Simulation summary

ordered Hf0.6Zr0.4N (space group Immm), ε_[010] = -3%, uniaxial by GGA-PBEsol => density of electronic states g(E) within roughly 0.2 eV on either side of the Fermi level 0.287 states/eV per atom, energy relative to the unstrained structure 21.14 meV per atom, uniaxial tensile stress (negative in compression) -20.94 GPa
GaMg6Sb (space group P-6m2) by LDA+SOC => density of electronic states g(E) within roughly 0.2 eV on either side of the Fermi level 0.408 states/eV per atom
CuGaO2 (space group I4mm), at 4 GPa by r2SCAN+D3(BJ)-ATM (remark: doubtful: the average over energy may be far from the value at the Fermi level itself, and can even change the other way) => density of electronic states g(E) within roughly 0.2 eV on either side of the Fermi level 0.425 states/eV per atom
HfZr (space group P-6m2) by LAK => density of electronic states g(E) within roughly 0.2 eV on either side of the Fermi level 0.626 states/eV per atom, average Fermi velocity 4.395 10⁵ m/s
Ru (space group Fm-3m) by WC => density of electronic states g(E) within roughly 0.2 eV on either side of the Fermi level 1.057 states/eV per atom, average Fermi velocity 6.969 10⁵ m/s, polycrystalline shear modulus in the Voigt-Reuss-Hill approximation 199.8 GPa, E_Hill 499.6 GPa, stiffness matrix element C11 511.7 GPa, stiffness matrix element C12 244.2 GPa [experimental value: Ru (P63/mmc): Young's modulus 475.8 GPa (single crystal, Hill average of measured single-crystal constants); Ru (hcp, P63/mmc): shear modulus 173 GPa]
WNbS4 (space group P-6m2), +1% biaxial strain in the (0001) plane by r2SCAN meta-GGA => density of electronic states g(E) within roughly 0.2 eV on either side of the Fermi level 0.421 states/eV per atom
ordered CuIn0.5Al1.5 (space group Fmm2) by GGA-PBEsol => density of electronic states g(E) within roughly 0.2 eV on either side of the Fermi level 0.349 states/eV per atom
Hf2Nb2VC5 (space group R3m) by GGA-PBEsol => density of electronic states g(E) within roughly 0.2 eV on either side of the Fermi level 0.344 states/eV per atom
WCeSr2S6 (space group P4/mmm), under an applied pressure of 4 GPa by GGA-PBEsol (remark: doubtful) => density of electronic states g(E) within roughly 0.2 eV on either side of the Fermi level 0.425 states/eV per atom, maximum atom-resolved spin moment 0.000 μB
In4NPAs2 (space group P-42m) by GGA-PBEsol (remark: doubtful) => density of electronic states g(E) within roughly 0.2 eV on either side of the Fermi level 0.077 states/eV per atom
RuCrCN (space group P63mc), at 7.5 GPa by r2SCAN+rVV10 => density of electronic states g(E) within roughly 0.2 eV on either side of the Fermi level 0.635 states/eV per atom
CoRu (space group P3m1) by PW91 => density of electronic states g(E) within roughly 0.2 eV on either side of the Fermi level 1.018 states/eV per atom, near-EF spin polarization -11.35 %, maximum atom-resolved spin moment 1.451 μB
ZrSiCSn (space group Pmn21), with the lattice vectors of GeSiCSn by DFT-LDA => density of electronic states g(E) within roughly 0.2 eV on either side of the Fermi level 0.454 states/eV per atom
CuTi (space group R-3m) by GGA-PBE => density of electronic states g(E) within roughly 0.2 eV on either side of the Fermi level 1.241 states/eV per atom, average Fermi velocity 3.232 10⁵ m/s
NbMoN2 (space group P-3m1), +3% biaxial strain in the (11-20) plane by GGA-PBE => density of electronic states g(E) within roughly 0.2 eV on either side of the Fermi level 0.446 states/eV per atom, energy relative to the unstrained structure 37.16 meV per atom, avg. in-plane stress (+ = tension) 17.95 GPa
D03 triiron silicide, under an applied pressure of 20 GPa by GGA-PBE => density of electronic states g(E) within roughly 0.2 eV on either side of the Fermi level 0.895 states/eV per atom, average Fermi velocity 1.814 10⁵ m/s, near-EF spin polarization 30.65 %, maximum atom-resolved spin moment 2.379 μB, unscreened plasma energy averaged over polarisation directions 3.178 eV, (ρλ)_avg over directions 11.75 10⁻¹⁶ Ω m² [experimental value: Fe3Si (DO3 ordered, Fm-3m) at ambient pressure: ordered moment 1.35 μB (for Fe, polarized neutron diffraction)]
W3Nb2 (space group Fmmm) by rev-vdW-DF2 => density of electronic states g(E) within roughly 0.2 eV on either side of the Fermi level 0.511 states/eV per atom
NbAs (space group Fm-3m) by GGA-PBE => density of electronic states g(E) within roughly 0.2 eV on either side of the Fermi level 0.926 states/eV per atom
BiAuS2 (space group P3m1) by r2SCAN meta-GGA => density of electronic states g(E) within roughly 0.2 eV on either side of the Fermi level 0.246 states/eV per atom, average Fermi velocity 5.024 10⁵ m/s
MnFe (space group P4/mmm), -4.5% biaxial strain in the (100) plane by DFT-LDA (remark: doubtful) => density of electronic states g(E) within roughly 0.2 eV on either side of the Fermi level 1.397 states/eV per atom, average Fermi velocity 3.543 10⁵ m/s, energy relative to the unstrained structure 100.2 meV per atom, avg. in-plane stress (+ = tension) -37.88 GPa
BaAu5 (space group P6/mmm), +4.5% uniaxial strain along [1-100] by PBEsol+SOC (remark: doubtful: the k-mesh, or the interpolation on it, may be too coarse) => density of electronic states g(E) within roughly 0.2 eV on either side of the Fermi level 0.426 states/eV per atom
NiPtIr2Si4 (space group Pm), ε_[100] = -1.2%, uniaxial by RPBE => density of electronic states g(E) within roughly 0.2 eV on either side of the Fermi level 0.219 states/eV per atom
Au4C3 (space group R-3m) by PBE+D3 => density of electronic states g(E) within roughly 0.2 eV on either side of the Fermi level 0.429 states/eV per atom
Ta2NbSi6 (space group C2/m) by GGA-PBE => density of electronic states g(E) within roughly 0.2 eV on either side of the Fermi level 0.293 states/eV per atom
NbCrS4 (space group Cmmm) by r2SCAN meta-GGA => density of electronic states g(E) within roughly 0.2 eV on either side of the Fermi level 0.344 states/eV per atom, near-EF spin polarization 59.20 %, maximum atom-resolved spin moment 2.685 μB
D022 tantalum trialuminide (space group I4/mmm) by SCAN => density of electronic states g(E) within roughly 0.2 eV on either side of the Fermi level 0.126 states/eV per atom
ThCr2Si2-type barium iron arsenide by RPBE => density of electronic states g(E) within roughly 0.2 eV on either side of the Fermi level 0.935 states/eV per atom, maximum atom-resolved spin moment 2.063 μB [experimental value: ordered moment 0.87 μB (for Fe)]
ordered Hf0.5Ti0.5Si (space group Pmn21), ε_[100] = +2%, uniaxial by GGA-PBEsol => density of electronic states g(E) within roughly 0.2 eV on either side of the Fermi level 0.265 states/eV per atom, energy relative to the unstrained structure 3.855 meV per atom, uniaxial tensile stress (negative in compression) 4.068 GPa
tin antimonide (space group F-43m) by GGA-PBEsol => density of electronic states g(E) within roughly 0.2 eV on either side of the Fermi level 1.054 states/eV per atom, average Fermi velocity 4.663 10⁵ m/s
tantalum(III) nitride (space group P63/mmc) by r2SCAN meta-GGA => density of electronic states g(E) within roughly 0.2 eV on either side of the Fermi level 0.240 states/eV per atom, polycrystalline shear modulus in the Voigt-Reuss-Hill approximation 206.9 GPa, E_Hill 518.0 GPa, stiffness matrix element C11 546.0 GPa, stiffness matrix element C12 296.9 GPa, stiffness matrix element C13 156.1 GPa [experimental value: TaN (hcp): Young's modulus 575.6 GPa]
ordered Si1.5Ge0.5C (space group P3m1) by r2SCAN meta-GGA => density of electronic states g(E) within roughly 0.2 eV on either side of the Fermi level 0.157 states/eV per atom
Ga2S3 (space group R-3c), on the lattice of In2S3 by DFT-LDA (remark: doubtful) => density of electronic states g(E) within roughly 0.2 eV on either side of the Fermi level 0.040 states/eV per atom